Compound & Symmetry & System & Functional & Remark & Computed band gap [eV] & experiment \\
\hline
Sc2In2SeTe5 & - & 2D slab & GGA-PBE & - & 0.3 & - \\
Co & Fm-3m & +1% biaxial strain in the (110) plane, other dimensions held & GGA-PBEsol & - & 0.0 & unstrained Co (A1, Fm-3m): band gap = 0 eV (metallic, no gap) \\
TiWCN & P3, no. 143 & P = 5 GPa & GGA-PBE & - & 0.0 & - \\
Ge2SSe & Pmn21 & - & HSE06@PBE & - & 1.3 & Ge2SSe (alloy, Pnma): band gap = 1.28 eV (optical absorption) \\
CaZrO2S & P4/mmm & - & GGA-PBE & - & 1.9 & - \\
FeCoMnNi & Pmmm & -2% uniaxial strain along [100] & GGA-PBEsol & - & 0.0 & - \\
ordered Si0.5Sn0.5 & P6_3mc, no. 186 & P = 8 GPa & HSE06@PBE & - & 0.9 & - \\
monoclinic CsH2PO4 & P2_1/m, no. 11 & under biaxial strain of +1.5% in the (001) plane & revPBE+D3(BJ) & - & 5.3 & - \\
4H-SiC & - & -3% [0001] uniaxial strain, lateral dimensions fixed & GW (G0W0 from PBE) & - & 3.0 & unstrained SiC (4H polytype, P63mc): band gap = 3.26 eV \\
Al3As2Sb & Cm, no. 8 & - & LDA+SOC & - & 0.9 & - \\
Cd4SSe2Te & P3m1, no. 156 & under biaxial strain of +1% in the (0001) plane & GLLB-SC & - & 0.7 & - \\
SrAg2 & Imma, no. 74 & - & GGA-PBE & - & 0.0 & - \\
defect chalcopyrite CdAl2Te4 & I-4, no. 82 & under biaxial strain of +1.5% in the (001) plane & DFT-LDA & - & 1.7 & - \\
Hf2Rh & I4/mcm, no. 140 & - & r²SCAN & - & 0.0 & Hf2Rh (Ti2Ni type, Fd-3m): band gap = 0 eV (a metal, no gap) \\
TaSbS5 & Pm, no. 6 & - & GGA-PBE & doubtful & 0.4 & - \\
2H delafossite CuInO2 & - & +1% uniaxial strain parallel to [0001] & HSE & - & 1.6 & - \\